DFT results

Crystal	Space group	Case	Theory	Remark	Result	experiment
ZrMg2Ga intermetallic	I4/mmm	-	DFT-r2SCAN	-	ρ 4.245 g cm⁻³; mean nearest-neighbour (NN) spacing 2.854 Å; cell length a 4.036 Å; c-axis lattice parameter 10.06 Å; mean bond length between the Mg site and its 12 nearest neighbours 3.101 Å	-
In3BN2P2	P-4m2	-0.75% biaxial strain in the (001) plane	PET-OMAD-S (machine-learned potential)	-	lowest q = 0 optical phonon frequency ν_opt (minus sign if imaginary) 72.71 cm-1	-
D019 WCo3	P6_3/mmc	-3% biaxial strain in the (0001) plane	r²SCAN+rVV10	-	electronic DOS in a window of about ±0.2 eV centered on the Fermi energy 0.577 states/eV per atom; spin polarization ratio near the Fermi energy 12.32 %; largest local magnetic moment (spin contribution) 0.718 Bohr magnetons; strain energy per atom 45.85 meV/atom; average in-plane stress (tensile positive) -23.32 GPa	-
FeNi3 intermetallic	I4/mmm	-	OFR2	-	magnetization M 1.17 μB per atom	Fe0.25Ni0.75 (Pm-3m): saturation moment per atom 1.22 μB (single crystal, 300 K, atomically ordered, volume magnetization)
hexagonal diamond Si	P63/mmc	-0.75% biaxial strain in the (0001) plane	SCC-DFTB (tight binding)	-	lowest q = 0 optical phonon frequency ν_opt (minus sign if imaginary) 125.1 cm-1	-
Hf2ZrTaSi2	Fmm2	-	DFT-r2SCAN	-	enthalpy of formation -0.74 eV per atom	-
Cd4Zn2SeS3Te2	C2	-	DFT-PBEsol	-	compression modulus 56 GPa	-
cesium rubidium magnesium hydride (Cs2RbMg3H9)	R-3m	-	PET-OMAD-S+D3(BJ) (machine-learned potential)	-	c44 19.26 GPa; ω_max(Γ) of the simulation cell 1377 cm-1; enthalpy of mixing ΔH_mix from the R-3m end members CsMgH3 and RbMgH3 0.660 meV/atom; νH 0.196; polycrystalline longitudinal sound velocity 4.149 km/s; transverse sound velocity vt of the polycrystalline aggregate 2.552 km/s	-
MgZrAuZn intermetallic	F-43m	on the lattice of MgZrAuAg	DFT-r2SCAN	-	calculated band gap 0.00 eV	-
manganese sulfide (MnS2)	R-3m	+2.4% biaxial strain in the (0001) plane	r²SCAN+rVV10	-	V/N 20.8 Å³/atom	unstrained MnS2 (Pa-3): volume 18.76 Å³/atom (diffraction)
Bi3SbSe2Te4	R3m	-	vdW-DF3-opt1	-	calculated band gap 0.48 eV	-
ZrGa2 intermetallic	P6/mmm	+1.5% shear strain between [0001] and [11-20]	DFT (LDA)	doubtful	average vF 4.786 10⁵ m/s	-
Zn4Te3Se	P-43m	-	DFT-r2SCAN	-	harmonic average of the effective mass of holes over crystal directions 0.234 m0; ω_max(Γ) of the simulation cell 185.7 cm-1; enthalpy of mixing ΔH_mix from the F-43m end members ZnTe and ZnSe 18.11 meV/atom	-
yttrium cobalt rhodium germanide (Y2CoRh2Ge)	C2/m	-	DFT-r2SCAN	-	enthalpy of formation -0.70 eV per atom	-
Ba2ScBiO6	R-3	-	DFT-PBEsol	-	enthalpy of formation -2.52 eV per atom	-
scandium gallium bismuth sulfide (ScGaBi2S6)	Pm	-	DFT-r2SCAN	-	calculated band gap 1.23 eV	-
Ta5W intermetallic	Cmmm	-	rMS-RPBEl	-	electronic DOS in a window of about ±0.2 eV centered on the Fermi energy 1.110 states/eV per atom	-
AlSiP	R3m	+2.25% biaxial strain in the (11-20) plane	DFT-PBEsol	-	strain energy per atom 11.60 meV/atom; average in-plane stress (tensile positive) 3.989 GPa	-
YPt2Zn intermetallic	I4/mmm	-	PET-OMAD-S (machine-learned potential)	-	V/N 17.0 Å³/atom	-
GaBAs2	P3m1	-1.2% biaxial strain in the (0001) plane	DFT-r2SCAN	-	lowest q = 0 optical phonon frequency ν_opt (minus sign if imaginary) 83.84 cm-1; orientation-averaged phonon thermal conductivity at 300 K 54.17 W m-1 K-1; lattice contribution to the thermal conductivity normal to the c axis at 300 K 59.86 W m-1 K-1; lattice thermal conductivity κL along c at 300 K 42.79 W m-1 K-1; Tr(κL)/3 at 300 K with zero isotopic mass variance 55.88 W m-1 K-1	-
Sn3STe5	R3	-	rVV10	-	electronic DOS in a window of about ±0.4 eV centered on the Fermi energy 0.598 states/eV per atom; ω_max(Γ) of the simulation cell 192.8 cm-1	-
sodium lithium antimonide (NaLi2Sb)	Fm-3m	-	DFT-PBEsol	-	V/N 19.4 Å³/atom	-
Au6BSn2	Fm-3m	-	GAM	-	compression modulus 79 GPa	-
barium palladium germanide (Ba2PdGe)	R3m	-	BEEF-vdW	-	electronic DOS in a window of about ±0.2 eV centered on the Fermi energy 0.615 states/eV per atom; average vF 3.178 10⁵ m/s	-
PdNiCuIn intermetallic	I-4m2	-	DFT-r2SCAN	-	electronic DOS in a window of about ±0.2 eV centered on the Fermi energy 0.308 states/eV per atom; average vF 8.230 10⁵ m/s; direction-averaged Drude plasma frequency 6.431 eV; unscreened plasma energy in the basal plane 5.533 eV; ħω_p,c 7.929 eV; bulk resistivity × MFP, directional mean 10.53 10⁻¹⁶ Ω m²	-
Ge2Sn4SiC	Amm2	-	DFT-r2SCAN	-	distance from Ge to its farthest first-shell neighbor 2.072 Å	-
Na2H2ClF3	Pm	+3% biaxial strain in the (001) plane	DFT-HSE06	-	V/N 15.6 Å³/atom	-
La2PtNiB2N2	P-4m2	-	DFT-PBEsol	-	compression modulus 175 GPa	-
MgTaVO2F8	Cm	-	r²SCAN+D3(BJ)	doubtful: two programs disagree under rVV10	c-axis lattice parameter 7.547 Å	-
iron cobalt boride (Fe3CoB2)	Fmm2	-	WC	doubtful: it includes the strain energy of another functional's geometry	enthalpy of mixing ΔH_mix from the I4/mcm end members Fe2B and Co2B -8.660 meV/atom	-
Cs2ZnSn	Cmcm	-	SevenNet-l3i5 (machine-learned potential)	doubtful: it relaxed to a cell whose proportions differ from the given one's by over 8%	V/N 45.2 Å³/atom	-
MgRuPtAl intermetallic	F-43m	-	HSEsol	-	calculated band gap 0.00 eV	-